Simulation summary

Task: estimate the DFT (LDA) result for GaAl2Sb3 (space group No. 156) (+2.4% uniaxial strain along [0001], other dimensions held).
Answer: calculated smallest direct gap 0.170 eV

Q: What does PBE+D3(BJ) give for WMoS4 (space group Cm)?
A: The hole mass (harmonic mean over directions) is 0.663 m_e.

Q: What does AM05 give for Fe8CoNi3 (space group No. 164)?
A: The magnetic moment is 1.79 μB/atom.

Task: estimate the DFT-PBEsol result for B2 AuLu.
Answer: volume 20.9 Å³/atom
In experiments on it, the volume is 21.35 Å³/atom (diffraction).

Q: What does DFT (LDA) give for TiVCo2Si2 (space group No. 11) (+1% biaxial strain in the (001) plane)?
A: The volume is 12.0 Å³/atom.

Task: estimate the GFN1-xTB (tight binding) result for WMo3S6Se2 (space group No. 8) (at 2 GPa) (remark: doubtful: it relaxed to a cell whose proportions differ from the given one's by over 8%).
Answer: volume 17.4 Å³/atom

Q: What does DFT-PBEsol give for GeSi2 (space group No. 156)?
A: The volume is 20.8 Å³/atom.

Q: What does DFT-PBE give for rock-salt InN (space group No. 225)?
A: The longitudinal speed of sound in a polycrystal is 5.899 km/s, the transverse speed of sound in a polycrystal is 3.410 km/s and the elastic Debye temperature is 476.5 K.
In experiments on InN (P63mc), the Debye temperature is 660 K (calorimetric, fit over narrow temperature range, heat capacity Debye fit).

Q: What does MS2 give for GaAl2P3 (space group No. 119)?
A: The formation energy is -0.65 eV/atom.

Q: What does DFT-PBEsol give for CoPdB (space group No. 69)?
A: The formation energy is -0.05 eV/atom.

Q: What does DFT-PBE give for hcp Cu (space group No. 194) (-2% biaxial strain in the (0001) plane)?
A: The calculated band gap is 0.00 eV.
Experiment gives unstrained Cu (Fm-3m) a band gap of 0 eV (a metal, no gap).

Task: estimate the DFT-PBEsol result for Li2Co3BiO8 (space group R-3m) (on the lattice of Li2Co3TaO8).
Answer: mean distance to the nearest neighbour 1.906 Å and mean distance from the Bi site to its 6 nearest neighbours 2.095 Å

Task: estimate the PET-OMat-S (machine-learned potential) result for Nb4CN3 (space group No. 25) (at 12 GPa).
Answer: volume 10.9 Å³/atom

Task: estimate the rev-vdW-DF2 result for Ga3B3N5As (space group No. 156).
Answer: volume 10.1 Å³/atom

Q: What does DFT (r2SCAN) give for BaBi2 (space group No. 63)?
A: The volume is 37.8 Å³/atom.

Task: estimate the DFT-PBEsol result for Sr2HfSnO6 (space group No. 225) (remark: doubtful).
Answer: hole mass (harmonic mean over directions) 1.160 m_e

Q: What does DFT (r2SCAN) give for half-Heusler DyPtBi?
A: The density of states within about 0.2 eV of the Fermi level is 2.519 states/eV per atom, the mean Fermi velocity is 0.498 10⁵ m/s, the spin polarisation near the Fermi level is -94.62 %, the shear modulus (Hill average) is 43.57 GPa, the Young's modulus (Hill average) is 109.8 GPa and the elastic constant C11 is 124.6 GPa.

Task: estimate the DFT-PBEsol result for BaSrHfTiO6 (space group No. 129) (-2.25% biaxial strain in the (001) plane, other dimensions held) (remark: doubtful).
Answer: electron effective mass 0.61 m_e

Task: estimate the MACE-MPA-0 (machine-learned potential) result for K2NbBiO6 (space group No. 225).
Answer: shear modulus (Hill average) 84.77 GPa, Young's modulus (Hill average) 206.5 GPa, Poisson's ratio (Hill average) 0.218, longitudinal speed of sound in a polycrystal 6.545 km/s, transverse speed of sound in a polycrystal 3.929 km/s and elastic Debye temperature 531.9 K

Task: estimate the DFT (r2SCAN) result for Fe2PO5 (space group Imma).
Answer: volume 11.1 Å³/atom
Experimentally, Fe2PO5 (I41/amd) has a volume of 11.08 Å³/atom (293 K, diffraction).

Q: What does DFT-PBE give for TaNb3As2P2 (space group Cm) (+0.8% uniaxial strain along [100])?
A: The volume is 16.9 Å³/atom.

Task: estimate the DFT-PBEsol result for ordered Cd0.5Mg0.5Te (space group No. 123).
Answer: volume 26.4 Å³/atom

Q: What does MACE-MPA-0 (machine-learned potential) give for Ni3SO6 (space group R3) (+1.5% biaxial strain in the (0001) plane) (remark: not the ground state)?
A: The energy relative to the unstrained cell is 5.679 meV/atom and the mean in-plane stress, positive in tension is 6.341 GPa.

Q: What does DFT-PBEsol give for TlNaTiF6 (space group No. 216) (remark: doubtful)?
A: The electron effective mass is 8.46 m_e.

Task: estimate the PW91 result for Sr3In (space group No. 225).
Answer: volume 39.4 Å³/atom

Q: What does LAK give for W3C (space group Pnma) (-0.8% biaxial strain in the (010) plane)?
A: The density of states within about 0.4 eV of the Fermi level is 0.365 states/eV per atom.

Task: estimate the DFT (r2SCAN) result for Ca2HgH6 (space group No. 139).
Answer: volume 11.4 Å³/atom

Task: estimate the PBE+D3(BJ) result for TaMoSe4 (space group No. 187) (+1.2% uniaxial strain along [1-100]).
Answer: volume 20.7 Å³/atom

Q: What does DFT-PBEsol give for GeGa2Te4 (space group No. 119)?
A: The formation energy is -0.07 eV/atom.

Q: What does WC give for Sn2CSi5 (space group No. 35) (-3% uniaxial strain along [100], other dimensions held)?
A: The calculated band gap is 0.00 eV.

Q: What does DFT-PBEsol give for AuCd3 (space group No. 221) (+0.8% biaxial strain in the (001) plane)?
A: The density is 11.54 g/cm³, the mean distance to the nearest neighbour is 2.996 Å, the shortest distance from Cd to its first shell of neighbours is 2.996 Å, the longest distance from Cd to its first shell of neighbours is 3.029 Å and the strain normal to the (001) plane is -1.389 %.
In experiments on unstrained AuCd3 (Cu3P type, P63cm), the density is 10.88 g/cm³ (X-ray density, X-ray diffraction).

Q: What does revPBE give for Ni3AgCu2Sn2 (space group No. 25)?
A: The density of states within about 0.2 eV of the Fermi level is 0.626 states/eV per atom.